compound & space group & case & method & remark & result & measured \\
\hline
ZnCr2O4 & I41/amd & - & r2SCAN meta-GGA & - & lattice parameter a 5.904 Å; c lattice constant 8.251 Å & a = 5.888, c = 8.309 Å (5.4 K, synchrotron X-ray powder diffraction) \\
Ir$_{3}$Pt(0001) surface & P6$_{3}$/mmc & 9.0 Å film & r2SCAN meta-GGA & doubtful & density of states N(E) averaged over approximately E$_{F}$ ± 0.2 eV 1.578 states/eV per atom & - \\
ordered Hf$_{0.5}$Ti$_{0.5}$O$_{2}$(010) surface & P2$_{1}$2$_{1}$2 & 10.1 Å film & HSE06 hybrid DFT & - & E$_{vac}$ − E$_{VBM}$ 7.80 eV & - \\
ordered Ge$_{0.875}$Si$_{0.125}$ & Pmn2$_{1}$ & neutral silicon-on-germanium antisite defect (site 5 of 7), 32-atom cell, Ge-rich & DFT-LDA & doubtful: it includes the strain energy of another functional's geometry & defect formation energy -0.21 eV & - \\